{"compound": "half-Heusler NbCoSb", "method": "DFT (PBEsol)", "volume per atom [Å³/atom]": 17.1}
{"compound": "w-boron nitride", "space_group": "P6_3mc, No. 186", "system": "(11-20) in-plane biaxial strain of -0.8%", "expt.": "BN (hexagonal layered, P63/mmc): smallest direct gap = 6.36 eV (film, 300 K, photocurrent excitation spectroscopy)", "method": "mBJ", "computed minimum vertical band gap [eV]": 9.677}
{"compound": "tetragonal strontium tungstate", "method": "DFT (PBE)", "computed band gap [eV]": 4.28}
{"compound": "ordered Ta0.5Nb0.5C", "space_group": "P-4m2, No. 115", "method": "DFT (PBE)", "computed band gap [eV]": 0.00}
{"compound": "ZrAgCuAl", "space_group": "P4mm, No. 99", "system": "at the lattice parameters of TiAgCuAl", "method": "DFT (PBE)", "density of electronic states g(E) within roughly 0.2 eV on either side of the Fermi level [states/eV per atom]": 0.634, "average vF [10⁵ m/s]": 4.484}
{"compound": "rock-salt calcium selenide", "expt.": "band gap = 3.85 eV (NaCl structure, 2 K, indirect, X-Gamma)", "method": "PBE0", "computed band gap [eV]": 3.63}
{"compound": "ordered AlAs0.5Sb0.5", "space_group": "P-4m2, No. 115", "system": "-1.2% axial strain in the [001] direction", "method": "DFT (PBEsol)", "volume per atom [Å³/atom]": 25.9}
{"compound": "TiWAl2", "space_group": "P4/mmm, No. 123", "method": "r2SCAN meta-GGA", "density of electronic states g(E) within roughly 0.2 eV on either side of the Fermi level [states/eV per atom]": 0.638, "average vF [10⁵ m/s]": 3.436}
{"compound": "Zn3Ga2", "space_group": "R-3m, No. 166", "method": "MACE-MPA-0 (machine-learned potential)", "single-crystal elastic constant C11 [GPa]": 76.76, "single-crystal elastic constant C12 [GPa]": 53.29, "single-crystal elastic constant C13 [GPa]": 46.34, "single-crystal elastic constant C33 [GPa]": 59.15, "single-crystal elastic constant C44 [GPa]": 4.04}
{"compound": "B2 rhodium aluminide", "space_group": "Pm-3m, No. 221", "system": "uniaxial ε_[111] = -1.5%, ε⊥ = 0", "method": "r2SCAN meta-GGA", "basal-plane ρλ [10⁻¹⁶ Ω m²]": 17.29, "ρλ along the c-axis [10⁻¹⁶ Ω m²]": 17.53, "energy relative to the unstrained structure [meV/atom]": 3.683, "longitudinal stress in uniaxial tension (+) or compression (−) [GPa]": -6.100}
{"compound": "barium fluoride (BaF2)", "space_group": "Fm-3m, No. 225", "system": "at the lattice parameters of PbF2", "method": "DFT (PBE)", "directional harmonic mean hole mass ⟨1/mh*⟩⁻¹ [m_0]": 3.211}
{"compound": "2H-tin disulfide", "system": "(0001) in-plane biaxial strain of -2%", "method": "r2SCAN+D3(BJ)", "directional harmonic mean hole mass ⟨1/mh*⟩⁻¹ [m_0]": 0.556, "energy relative to the unstrained structure [meV/atom]": 10.13, "mean in-plane stress σ∥ (positive = tensile) [GPa]": -3.614}